Computed values

compound & space group & system & functional & remark & result & experiment \\
\hline
triiron carbide (Fe$_{3}$C) & - & (100)-oriented slab, thickness of about 8 Å, with substitution of the outermost Fe by Ru & revPBE & - & DOS within ~0.2 eV of E$_{F}$ 0.862 states/eV per atom; spin polarization near the Fermi level -15.20 %; highest spin moment of any atom 2.957 μ_B & - \\
cubic elemental iron (Fe) & No. 229 & - & DFT-PBE & - & DOS within ~0.2 eV of E$_{F}$ 0.913 states/eV per atom; Fermi-surface average of v$_{F}$ 4.392 10⁵ m/s; spin polarization near the Fermi level 41.01 %; highest spin moment of any atom 2.062 μ_B & ordered moment = 2.2 μB (for Fe, neutron scattering) \\
cubic cobalt metal (Co) & No. 225 & - & DFT-PBEsol & - & DOS within ~0.2 eV of E$_{F}$ 1.166 states/eV per atom; Fermi-surface average of v$_{F}$ 3.765 10⁵ m/s; spin polarization near the Fermi level -73.62 %; highest spin moment of any atom 1.763 μ_B & Co (cubic close-packed (fcc), nanocrystalline, Fm-3m): ordered moment = 1.8 μB (film, 21.6 nm, for Co, 300 K, SQUID magnetometry) \\
orthorhombic titanium molybdenum silicide Ti$_{2}$MoSi$_{6}$ & No. 21 & (001) slab, film thickness 6.5 Å & DFT (LDA) & - & DOS within ~0.2 eV of E$_{F}$ 0.892 states/eV per atom & - \\
orthorhombic titanium tantalum oxide TiTaO$_{4}$ & No. 65 & (010) slab, film thickness 6.7 Å & DFT-PBEsol & - & DOS within ~0.2 eV of E$_{F}$ 0.385 states/eV per atom; spin polarization near the Fermi level 56.01 %; highest spin moment of any atom 0.689 μ_B & - \\
tetragonal indium lithium oxide InLiO & No. 123 & - & DFT-PBEsol & - & DOS within ~0.2 eV of E$_{F}$ 0.160 states/eV per atom & - \\
NaBi & P4/mmm & (110) surface, 12.0 Å film & DFT-PBE & - & DOS within ~0.2 eV of E$_{F}$ 0.565 states/eV per atom & - \\
monoclinic intermetallic Co$_{2}$Ag$_{2}$Al$_{3}$ & No. 8 & - & SCAN & - & DOS within ~0.2 eV of E$_{F}$ 0.440 states/eV per atom & - \\
ruthenium nickel silicide RuNiSi$_{4}$ & - & (101)-oriented slab, thickness ≈ 13 Å, indexed as {111} in the underlying cubic cell, Al substituted for the outermost Si & DFT-PBEsol & - & DOS within ~0.2 eV of E$_{F}$ 0.425 states/eV per atom & - \\
Ti2SeS & Imm2 & (100) surface, 8.4 Å film & DFT-r2SCAN & - & DOS within ~0.2 eV of E$_{F}$ 0.638 states/eV per atom & - \\
monoclinic intermetallic RhCo & No. 12 & (100) slab, film thickness 16.6 Å & DFT-PBEsol & - & DOS within ~0.2 eV of E$_{F}$ 1.382 states/eV per atom; spin polarization near the Fermi level -2.63 %; highest spin moment of any atom 1.884 μ_B & - \\
AuCuAl2 & P21/m & (100) surface, 12.4 Å film & DFT-PBEsol & doubtful: the k-mesh, or the interpolation on it, may be too coarse & DOS within ~0.2 eV of E$_{F}$ 0.253 states/eV per atom & - \\